Computed values

1. potassium nickel vanadium oxide (K2NiV2O7) (P2): r2SCAN maximum spin magnetic moment on a single atom 1.670 μ_B
2. Li4ZrCO6 (C2), at 16 GPa: LDA computed smallest valence-to-conduction band gap at the same k-point 4.194 eV
3. hafnium molybdenum telluride (HfMoTe4), 2D sheet, -0.8% biaxial strain in its plane: PBEsol computed bandgap energy 0.00 eV
4. Cu3Zn2Al5 intermetallic (Cm): r2SCAN computed bandgap energy 0.00 eV
5. AgIn intermetallic (P4/mmm), +2.4% biaxial strain in the (001) plane: PBE (remark: doubtful) energy difference ΔE with respect to the unstrained lattice 4.811 meV atom⁻¹
6. Cu6SnGe (Pmm2), +2% uniaxial strain along [001]: LDA near-Fermi-level density of states (DOS, window half-width ≈ 0.2 eV) 0.284 states/eV per atom
7. barium titanium tin oxide (Ba2TiSnO6) (P4mm): MACE-MPA-0 (machine-learned potential) V/N 14.0 Å3/atom
8. hcp rhodium (P6_3/mmc): MEAM (force field) V/N 13.7 Å3/atom [measured: Rh (Fm-3m): volume 13.75 Å³/atom (diffraction)]
9. bismuth oxyfluoride (R-3m): HSE06@PBE computed smallest valence-to-conduction band gap at the same k-point 4.411 eV [measured: BiOF (P4/nmm): band gap 3.93 eV (powder, diffuse reflectance)]
10. 27R-SiC (R3m), +1.5% uniaxial strain along [1-100]: PBE mean transverse normal strain -0.202 %
11. Ni4In3Al3 intermetallic (P2/m), -2.4% uniaxial strain along [100]: MACE-MPA-0 (machine-learned potential) energy difference ΔE with respect to the unstrained lattice 6.436 meV atom⁻¹, uniaxial stress (+ tensile, − compressive) -5.604 GPa
12. Ga4Al4As7Sb (Pm): LDA computed smallest valence-to-conduction band gap at the same k-point 0.231 eV